- V5Tl (space group Cmmm): HSE atomic volume 14.5 Å3/atom
- YOI (space group P4/nmm), constrained to the PuOI lattice: r2SCAN+D3(BJ) computed minimum direct energy gap 4.157 eV
- InAl5NP3As2 (space group Pm): r²SCAN aggregate compressional wave velocity VP 6.404 km s⁻¹, transverse elastic wave velocity in the polycrystal 3.462 km s⁻¹, Debye temperature derived from elastic moduli 423.1 K
- In2Ga2N3As (space group P3m1), +0.8% uniaxial strain along [0001]: r²SCAN a 3.560 Å, unit-cell edge length c 11.79 Å, density ρ 6.234 g/cc, mean distance to the closest neighbouring atom 2.072 Å, shortest N nearest-neighbour distance 1.940 Å, maximum distance from N to its first-shell neighbors 2.189 Å
- SeO3 (space group Ama2): HSE06+BSE EB of the lowest-lying direct exciton 1.935 eV, energy of the lowest optically active exciton 2.733 eV
- SnPb4S2Se3 (space group R-3m): r²SCAN computed minimum direct energy gap 0.424 eV
- KOsF6 (space group R-3): GGA-PBEsol a 7.500 Å, unit-cell edge length c 7.397 Å, density ρ 4.746 g/cc, mean distance to the closest neighbouring atom 2.008 Å [experiment: a = 7.487, c = 7.487 Å (diffraction)]
- Cd5Au (space group P2_1/m): r²SCAN near-Fermi-level density of states (DOS, window half-width ≈ 0.4 eV) 0.280 states/eV per atom
- Zr6TiY (space group P-6m2), constrained to the ScTiZr6 lattice: SCAN+rVV10 near-Fermi-level density of states (DOS, window half-width ≈ 0.2 eV) 0.692 states/eV per atom
- Mo2Zr3HfSi4 (space group Amm2), (001) in-plane biaxial strain of +1%: HSE12 near-Fermi-level density of states (DOS, window half-width ≈ 0.2 eV) 0.248 states/eV per atom, strain energy 3.787 meV/atom, average in-plane stress (tensile positive) 3.493 GPa
- ZnSiN2 (space group P-6m2): rev-vdW-DF2 atomic volume 11.7 Å3/atom
- Cr2Ti3C2N3 (space group I4mm), at p = 12 GPa: PBEsol+SOC near-Fermi-level density of states (DOS, window half-width ≈ 0.2 eV) 0.482 states/eV per atom, largest on-site spin moment 2.187 Bohr magnetons, maximum magnitude of the site-projected orbital moment 0.035 Bohr magnetons
- IrMo2Ge2 (space group P4/mbm): GGA-PBEsol near-Fermi-level density of states (DOS, window half-width ≈ 0.2 eV) 0.948 states/eV per atom
- Ga6Te2Se3S (space group P3m1): HSE06+D3(BJ) atomic volume 24.7 Å3/atom
- SnZnCuAgTe4 (space group Ama2): HSE (remark: doubtful: it includes the strain energy of another functional's geometry) ΔE vs. I-4 order 34.54 meV/atom
- Mn2Ti7 (space group C2/m), (001) in-plane biaxial strain of +1.6%: SCAN near-Fermi-level density of states (DOS, window half-width ≈ 0.2 eV) 0.927 states/eV per atom
- Au6Cu2Zn (space group Fmmm): PET-OMat-S (machine-learned potential) K0 128 GPa
- InKPo (space group P2_1/m): GGA-PBEsol (remark: without LO-TO splitting) highest optical phonon frequency at Γ 165 cm^-1
- ZrGa2-type Al2Ti, at p = 6 GPa: r2SCAN-L computed E_gap 0.00 eV
- InNaAs (space group P1), constrained to the NaInSb lattice: GGA-PBEsol mean distance to the closest neighbouring atom 2.894 Å, avg. 1NN shell distance (As site) 3.131 Å
- YNi4SnAl2 (space group R-3m), on the lattice of YNi4GaAl2: r²SCAN mean distance to the closest neighbouring atom 2.463 Å, mean distance d_avg of the 8 nearest atoms from the Sn site 2.548 Å
- PtTiHfS6 (space group Cm): rVV10 computed minimum direct energy gap 0.683 eV
- GaNiMg (space group I4mm): GGA-PBEsol lowest zone-center optical phonon frequency (negative if imaginary) 173.6 cm^-1
- MoV2CrN4 (space group P-3m1), (0001) in-plane biaxial strain of -1%: PET-OMAD-S (machine-learned potential) strain energy 3.855 meV/atom, average in-plane stress (tensile positive) -7.304 GPa
- Bi2FeIrO8 (space group Cmmm): SevenNet-l3i5 (machine-learned potential) (remark: without LO-TO splitting) highest optical phonon frequency at Γ 588 cm^-1
- C2H6Br5SeTa (space group Cmc2_1), at p = 2 GPa: vdW-DF-cx atomic volume 17.0 Å3/atom
- Pd5ScAs (space group P4/mmm): r²SCAN elastic constant C33 235.6 GPa, elastic constant C44 66.45 GPa, Poisson's ratio (Hill) 0.331, aggregate compressional wave velocity VP 4.989 km s⁻¹, transverse elastic wave velocity in the polycrystal 2.508 km s⁻¹, Debye temperature derived from elastic moduli 332.1 K
- Be2GeSiAs4 (space group P1): HSE formation energy per atom -0.26 eV/atom
- HgPb4Te5 (space group I4/mmm), (001) in-plane biaxial strain of +2%: GGA-PBEsol strain energy 8.326 meV/atom, average in-plane stress (tensile positive) 2.019 GPa
- GaCoRuTa (space group F-43m), (111) in-plane biaxial strain of -2%: PBEsol+SOC computed E_gap 0.00 eV
- ReOsO6, freestanding sheet, in-plane εxx = εyy = +3.2%: LDA near-Fermi-level density of states (DOS, window half-width ≈ 0.2 eV) 0.479 states/eV per atom, spin polarization near the Fermi level 6.92 %, largest on-site spin moment 0.448 Bohr magnetons
- Al3Ga2InP6 (space group R3), constrained to the InGa2Al3As6 lattice: r²SCAN elastic constant C33 128.4 GPa, elastic constant C44 38.82 GPa, Poisson's ratio (Hill) 0.157, aggregate compressional wave velocity VP 6.045 km s⁻¹, transverse elastic wave velocity in the polycrystal 3.857 km s⁻¹, Debye temperature derived from elastic moduli 439.5 K